crystal	space group	system	method	remark	result	lab value
trigonal SbGa3N2As2	P3m1	-	PBEsol	-	formation energy -0.07 eV per atom	-
orthorhombic K2Au2Se3S	Amm2	-	PBEsol	-	bulk modulus 24 GPa	-
VCu3	Pm-3m	-	rVV10	-	formation energy 0.24 eV per atom	-
orthorhombic In2S3	Imm2	-1% uniaxial strain along [100]	r2SCAN	-	volume 26.6 Å³ per atom	unstrained In2S3 (R-3c): volume 21.83 Å³/atom (diffraction)
monoclinic In5AlNP5	Cm	-	PBEsol	-	bulk modulus 76 GPa	-
rhombohedral Ga2AlB2N5	R3m	-	PET-OMat-S (machine-learned potential)	-	elastic constant C44 109.2 GPa; Poisson's ratio (Hill average) 0.300; Vickers hardness (empirical estimate) 15.22 GPa; longitudinal speed of sound in a polycrystal 8.694 km/s; transverse speed of sound in a polycrystal 4.645 km/s; elastic Debye temperature 738.0 K	-
laitakarite (Bi4Se3)	R-3m	-4.5% uniaxial strain along [1-100]	MACE-MPA-0+D3(BJ) (machine-learned potential)	-	energy relative to the unstrained cell 5.777 meV/atom; uniaxial stress, positive in tension -1.227 GPa	-
monoclinic MoPtGe	P21/m	-	PBEsol	-	elastic Debye temperature 276.7 K	-
triclinic LiRuCl6	P-1	-	optPBE-vdW	-	net magnetic moment 0.00 μB per atom	-
trigonal In5AlP4Sb2	P3m1	-0.75% uniaxial strain along [1-100]	SevenNet-l3i5 (machine-learned potential)	without LO-TO splitting	highest zone-center phonon frequency 408 cm⁻¹	-
Sc2InYN4	P2/m	-	N12	-	volume 12.1 Å³ per atom	-
tetragonal BaTiN2	I-42d	-	optB88-vdW	doubtful: it includes the strain energy of another functional's geometry	formation energy -1.48 eV per atom	-
tetragonal Li2TlAsS4	I-42m	-	LDA	-	elastic constant C33 42.59 GPa; elastic constant C44 9.60 GPa; Poisson's ratio (Hill average) 0.328; longitudinal speed of sound in a polycrystal 3.641 km/s; transverse speed of sound in a polycrystal 1.842 km/s; elastic Debye temperature 223.7 K	-
orthorhombic TiIrRhCu	Pmmm	-	r2SCAN	-	resistivity at 300 K 30.6 μΩ cm	-
orthorhombic TiMo2VSi4	Pmm2	-	HSEsol+SOC	-	density of states within about 0.2 eV of the Fermi level 0.395 states/eV per atom	-
trigonal CsKAg2Te2	P-3m1	-	PBEsol	-	density 5.338 g/cm³; mean distance to the nearest neighbour 3.074 Å; lattice constant a 4.744 Å; lattice constant c 10.26 Å; mean distance from the Ag site to its 7 nearest neighbours 3.277 Å	-
trigonal BaRhSiO6	P312	-	HSE06	-	formation energy -1.75 eV per atom	-
alpha-AgGaO2	R-3m	-1% uniaxial strain along [0001]	r2SCAN	-	volume 12.0 Å³ per atom	unstrained AgGaO2 (Pna21): volume 13.59 Å³/atom (293 K, diffraction)
In2CO	I-42d	-	LDA	-	density of states within about 0.2 eV of the Fermi level 0.073 states/eV per atom	-
hexagonal LaInO3	P63/mmc	-	PBEsol	-	computed band gap 2.23 eV	-
WMoSn	I4/mmm	-	HSE06	without LO-TO splitting	highest zone-center phonon frequency 261 cm⁻¹	-
cubic W	Pm-3n	+0.5% uniaxial strain along [110]	PBEsol	without LO-TO splitting	highest zone-center phonon frequency 254 cm⁻¹	-
tetragonal SrAgO2	P4/mmm	-	PBEsol	-	formation energy -1.58 eV per atom	-
monoclinic CsC2O2	C2/m	-	MS1	-	volume 20.0 Å³ per atom	-
rhombohedral NiAgAl2	R3m	-	PET-OMat-S (machine-learned potential)	-	elastic constant C44 42.11 GPa; Poisson's ratio (Hill average) 0.332; longitudinal speed of sound in a polycrystal 5.061 km/s; transverse speed of sound in a polycrystal 2.537 km/s; elastic Debye temperature 343.4 K	-
tetragonal YCo2BSi	I4mm	-	PBEsol	-	formation energy -0.71 eV per atom	-
monoclinic Tl2PbBr2I2	C2/m	-	r²SCANh	-	computed band gap 2.91 eV	-
orthorhombic LaInOSe2	Aem2	-	optB86b-vdW	doubtful: it includes the strain energy of another functional's geometry	formation energy -1.90 eV per atom	-
tetragonal SrAuCuGe2	I-4m2	+1.5% biaxial strain in the (001) plane	r2SCAN	-	volume 20.3 Å³ per atom	-
cubic LaRhTe	F-43m	-	HSEsol+SOC	-	computed band gap 1.15 eV	-
orthorhombic CuHg2BSe2S2	Pmn21	-	SevenNet-l3i5 (machine-learned potential)	without LO-TO splitting	highest zone-center phonon frequency 625 cm⁻¹	-
MgSc2O	R-3m	-	PBEsol	-	elastic Debye temperature 469.6 K	-